DFT results

1. AlPS₄ in I-4, #82, ε_biax = +1.5% in the (001) plane: B1WC computed band gap 3.6 eV
2. CsPS₂ in R-3m, #166: LDA atomic volume 22 Å³/atom
3. NiIrNbMg in F-43m, #216: rMS-RPBEl atomic volume 15 Å³/atom
4. TiNa₃F₇ in R3m, #160: PBEsol ΔHf -3.1 eV atom⁻¹
5. NbLuGe₄ in Amm2, #38: PET-OMAD-S (machine-learned potential) (remark: without LO-TO splitting) maximum zone-center phonon frequency (no LO-TO splitting) 240 1/cm
6. InGaTe3 in Cmc21: PBEsol+D3(BJ) atomic volume 29 Å³/atom
7. W₅Ta₂ in I4/mmm, #139: r2SCAN ΔHf -0.1 eV atom⁻¹
8. S in Cmme, #67, at 8 gigapascals: SCAN computed band gap 0.6 eV; vs lab value: S (Fddd) at ambient pressure: band gap 2.6 eV (300 K)
9. GaIn₂Sc₃N₆ in Amm2, #38: HSE06 computed direct band gap 2.112 eV
10. B₇P₂As₃Sb₂ in R3m, #160, ε_biax = +1.2% in the (11-20) plane: HSE06 computed direct band gap 1.982 eV, elastic strain energy 4.461 meV/atom, avg. in-plane stress (+ = tension) 4.112 GPa
11. Ni₃Cu in Fmmm, #69: PBEsol+SOC mean density of states in a window of roughly ±0.4 eV centred on EF 1.348 states/eV per atom, maximum local spin moment 0.504 μ_B, maximum on-site orbital magnetic moment (absolute value) 0.043 μ_B
12. Si: LDA atomic volume 20 Å³/atom; vs lab value: volume 20.02 Å³/atom (diffraction)
13. Cd3Zn2SeTe4 in I-4m2: SG4 (remark: doubtful) mean electronic dielectric constant ε∞ 9.405, direction-averaged n(0) 3.067
14. PbAlSc₃ in Pm-3m, #221: PBEsol bulk modulus B 50 GPa
15. MnCaF₆ in R-3, #148, ε_biax = +0.5% in the (0001) plane: r2SCAN (remark: doubtful: it relaxed to a cell whose proportions differ from the given one's by over 8%) magnetic moment per atom 0.4 Bohr magnetons per atom
16. GaBeB in F-43m, #216: HISS (remark: without LO-TO splitting) maximum zone-center phonon frequency (no LO-TO splitting) 474 1/cm